Calculated properties

Q: What does rVV10 give for hexagonal TaW2CN2 in No. 187?
A: The calculated band gap is 0.0 eV.

Task: estimate the GW (G0W0 from PBE) result for GeSi3 in P3m1 (-2% biaxial strain in the (0001) plane).
Answer: calculated band gap 0.8 eV

Q: What does r²SCAN give for delafossite YCuO2 in No. 166?
A: The calculated band gap is 3.0 eV.
Measurements on YCuO2 (phase not stated) find an optical gap of 3.5 eV.

Task: estimate the HSE result for LiCuO2 in C2/m.
Answer: calculated band gap 2.2 eV

Q: What does GGA-PBEsol give for Ba2N in R-3m (at 2 GPa)?
A: The calculated band gap is 0.0 eV.
Experiment gives Ba2N (R-3m) at ambient pressure a band gap of 0 eV (metallic, no gap).

Q: What does PBE0 give for trigonal GaAl2P2As in No. 156 (+3% biaxial strain in the (0001) plane, other dimensions held)?
A: The calculated band gap is 2.6 eV.

Q: What does HSE06@PBE give for orthorhombic BN (boron nitride) in No. 42 (at 4 GPa)?
A: The calculated band gap is 4.1 eV.
When BN (hexagonal, P63/mmc) at ambient pressure is measured, the band gap is 6.4 eV (approximate).

Task: estimate the PBE0@PBE result for beta-cristobalite SiO2 in I-42d.
Answer: calculated band gap 8.4 eV
In the lab, SiO2 (α-quartz, P3121) shows a band gap of 8.9 eV.